Calculated properties

PtNi in R-3m by DFT (PBEsol) → DOS within ~0.2 eV of EF 1.460 states/eV per atom, average Fermi velocity 3.371 10⁵ m/s, spin polarisation in the vicinity of the Fermi level -63.81 %, maximum site-projected spin moment 0.804 μB; vs expt.: Ni0.5Pt0.5 (alloy, Fm-3m): ordered moment = 0.28 μB (for Ni, magnetic diffuse neutron scattering)
SrCd2Sb2 in P-3m1 by AM05 → enthalpy of formation -0.5 eV/atom
NbSiC2 in P3m1, -2.4% isotropic strain within the (0001) plane by DFT (PBE) → (0001) out-of-plane strain 1.557 %
SnSi3 in R3m, on the lattice of GeSi3 by PET-OMat-S (machine-learned potential) (remark: without LO-TO splitting) → maximum zone-center phonon frequency (no LO-TO splitting) 519 cm⁻¹
Ga2AlPAs2 in P3m1, +0.75% isotropic strain within the (11-20) plane by GFN1-xTB (tight binding) → energy relative to the unstrained structure 0.907 meV/atom, average in-plane stress (tensile positive) 0.855 GPa
CoNiBr4, sheet by DFT (PBEsol) → magnetization M 0.8 μB/atom
Pb2TiHfO6 in Pmm2 by DFT (PBE) (remark: doubtful) → directionally averaged hole effective mass (harmonic mean) 0.504 m0
wurtzite AlSb in P63mc, +2.4% biaxial strain in the (11-20) plane by GW (G0W0 from PBE) → calculated VBM–CBM gap 1.3 eV; vs expt.: unstrained AlSb (F-43m): band gap = 1.65 eV (300 K)